SrSc2HfO6 (Imm2) | MACE-MPA-0+D3(BJ) (machine-learned potential) | volume per atom 13 Å3/atom
PbCd2ZnSe4 (P3m1) | PBE+D3(BJ) | calculated E_g^dir 0.950 eV
Cd2Zn2S3Se (P3m1) | r2SCAN | calculated E_g^dir 1.213 eV
GaBAs2 (P-4m2) | r2SCAN | G_Hill 73.51 GPa | aggregate Young's modulus Y (VRH) 176.5 GPa | single-crystal elastic constant C11 201.9 GPa | single-crystal elastic constant C12 26.93 GPa | single-crystal elastic constant C13 59.28 GPa
ZrPtS2Te2, nanosheet | HSE06 (remark: doubtful: the gap is so narrow that the bands may be crossed or inverted) | calculated E_g^dir 1.031 eV
Na2MgSiO4 (C2221) | PBEsol | conduction-band effective mass 0.44 m_0
ordered SnS1.6Se0.4 (P-3m1), P-3m1-ordered, unlike-pair fraction 10% | LDA | volume per atom 22 Å3/atom
Zn4InAlO7 (P63/mmc) | SevenNet-0 (machine-learned potential) | lowest zone-centre optic mode frequency (negative when imaginary) 25.69 1/cm
TeO2 (P43212) | r2SCAN (remark: doubtful: it includes the strain energy of another functional's geometry) | energy per atom referenced to the P41212 structure 0.03 meV per atom
Ba4Bi3 (I-43d), ε_biax = -1.5% in the (111) plane | CHGNet 0.3.0 (machine-learned potential) | volume per atom 45 Å3/atom [lab value: unstrained Ba4Bi3 (I-43d): volume = 41.94 Å³/atom (diffraction)]
HfZrMoN3 (P3m1), under biaxial strain of +2.4% in the (0001) plane, other dimensions fixed | LDA | D(E) averaged from about 0.4 eV below to about 0.4 eV above E_F 0.439 states/eV per atom | strain energy per atom 25.16 meV per atom | average in-plane normal stress (+ tensile, − compressive) 15.30 GPa
SrCoSO2 (P4/mmm) | PBEsol | D(E) averaged from about 0.4 eV below to about 0.4 eV above E_F 0.754 states/eV per atom | maximum site-projected spin moment 1.920 Bohr magnetons
Cr5Te8 (P-3m1), +1% biaxial strain in the (0001) plane | PBE | strain along the (0001) plane normal -1.080 %
ordered Si0.5Ge0.5 (P21/m), ε_biax = -1% in the (001) plane | r2SCAN | harmonic average of the effective mass of holes over crystal directions 0.164 m_0 | strain energy per atom 2.684 meV per atom | average in-plane normal stress (+ tensile, − compressive) -2.038 GPa
GeSe2 (I-42d) | PBEsol | calculated electronic band gap 1.3 eV [lab value: GeSe2 (amorphous): optical gap = 2.1 eV (298 K)]
smithsonite (zinc carbonate) (R-3c) | PBEsol | static ε_r 10 [lab value: static permittivity = 9.58 (powder, coaxial line at 900 MHz)]
GaBAsSb (R3m) | r2SCAN | calculated electronic band gap 0.0 eV
Zr5C2N3 (R-3m), ε_biax = -2.25% in the (0001) plane | PBE | cell length a 3.213 Å | cell length c 40.77 Å | density 7.139 g/cm^3 | mean nearest-neighbor separation 2.286 Å | minimum first-shell coordination distance d_min of N 2.272 Å | d_max from N to its first coordination shell 2.328 Å
yttrium tantalate (P-4m2), 4.5 GPa | PBEsol | cell length a 3.535 Å | cell length c 5.276 Å | density 8.406 g/cm^3 | mean nearest-neighbor separation 2.095 Å | average distance from the Y site to its 8 nearest neighbors 2.295 Å [lab value: YTaO4 (phase not stated) at ambient pressure: density = 7.5 g/cm³ (Nb-activated phosphor)]
L10 TiGa (P4/mmm) | r2SCAN (remark: without LO-TO splitting) | highest-frequency Γ mode without LO–TO splitting 273 1/cm
MnVAsP (P3m1), 4.5 GPa | PBEsol | volume per atom 13 Å3/atom
silicon, nanosheet | GFN1-xTB (tight binding) | average in-plane Young's modulus of the sheet 57.02 N/m
FeB-type titanium monosilicide (Pnma) | PBEsol | D(E) averaged from about 0.2 eV below to about 0.2 eV above E_F 0.314 states/eV per atom
Tl3Cu5O4 (C2) | MACE-MPA-0 (machine-learned potential) | G_Hill 3.77 GPa | aggregate Young's modulus Y (VRH) 10.86 GPa | polycrystalline Poisson's ratio ν (Hill average) 0.439 | aggregate compressional wave velocity V_P 2.180 km/s | isotropic aggregate V_S 0.721 km/s | Θ_D (elastic) 91.60 K